cubic HoH2: calculated and measured properties

Density
- calculated, r²SCAN: 8.17 g/cm³
- expt.: 8.04 g/cm³ (fluorite)

Formation energy
- calculated, r²SCAN: -0.802 eV/atom
- expt.: -51.7 kcal/mol, or -0.747 eV/atom (formation enthalpy, 298 K)
- expt.: -54 kcal/mol, or -0.781 eV/atom (formation enthalpy, from dissociation pressures)

Volume
- calculated, r²SCAN: 11.31 Å³/atom
- expt.: 11.48 Å³/atom (diffraction)